Computed values

Ca3MgO32V12 [#12] was studied in DFT-HSE06, where its mean atomic volume equals 13.0 Å3/atom. NdTe3 [#63] was studied in r²SCAN+rVV10, where its mean atomic volume equals 31.4 Å3/atom. Measurements on NdTe3 (Ama2) find a volume of 30.64 Å³/atom (diffraction). Within DFT-r2SCAN, Fe11Pt5 [P4/mmm] is found to have a mean atomic volume of 13.3 Å3/atom. Within DFT-r2SCAN, Ba2Cd2O11P2Se [#14] is found to have a mean atomic volume of 15.5 Å3/atom.